Computed values

1. V2Ni2PtPd (space group Pmm2), -0.5% biaxial strain in the (100) plane: WC volume 12.6 A^3/atom
2. Nb11Os (space group Immm): r²SCAN+SOC volume 17.6 A^3/atom
3. Y3IrCu2Al3 (space group P-62m): PBEsol volume 18.8 A^3/atom
4. alpha-cristobalite GeO2 (space group P41212): r²SCAN+D3(BJ)-ATM volume 14.3 A^3/atom [measured: GeO2 (P42/mnm): volume = 9.26 Å³/atom (diffraction)]
5. NbAsP (space group P-1): r²SCAN+D3(BJ)-ATM volume 17.0 A^3/atom
6. InGa2P3 (space group Imm2): PET-OMAD-S (machine-learned potential) volume 21.8 A^3/atom
7. Hf2ZrSeTe5 (space group P3m1), pressure: 4 GPa: r²SCAN+D3(BJ) volume 26.8 A^3/atom
8. Zr2In2N (space group R-3m): r²SCAN+SOC volume 19.3 A^3/atom
9. Pb2Ge2STe3 (space group R3m): HSE06 volume 29.3 A^3/atom
10. La2NiPd (space group P4/mmm): LDA volume 21.5 A^3/atom
11. Cu2ZnSiO4 (space group I-4): HSE06 volume 11.3 A^3/atom
12. EuLaZn3In (space group P3m1): r2SCAN volume 24.5 A^3/atom
13. Sc2MnAuC (space group P4/mmm): MACE-MPA-0 (machine-learned potential) (remark: not the ground state) volume 15.5 A^3/atom
14. CdHgZnSe3 (space group Cm): PET-OMAD-S (machine-learned potential) volume 26.4 A^3/atom
15. SrMgRh2Ge2 (space group P-3m1): PET-OMat-S (machine-learned potential) volume 19.8 A^3/atom
16. Y2Rh2In (space group Immm): PET-OMat-S (machine-learned potential) volume 21.6 A^3/atom
17. BaGa2H6 (space group R3m): r²SCAN+D3(BJ) volume 16.0 A^3/atom
18. Cd3ZnTe4 (space group Amm2): r2SCAN volume 33.5 A^3/atom
19. KNaZn2Sb2 (space group P-3m1): PET-OMAD-S+D3(BJ) (machine-learned potential) volume 25.6 A^3/atom
20. TaRuSb (space group F-43m): r2SCAN volume 19.4 A^3/atom
21. H4PbNCl3 (space group R3), at 8 GPa: PET-MAD-S 1.6 (machine-learned potential) volume 16.0 A^3/atom
22. Ca2Ag3 (space group P-3m1): r2SCAN volume 26.2 A^3/atom
23. ScPt6Cu (space group P4/mmm): HSE06 volume 15.0 A^3/atom
24. Ba2ScTaO6 (space group C2/m): PBEsol volume 13.8 A^3/atom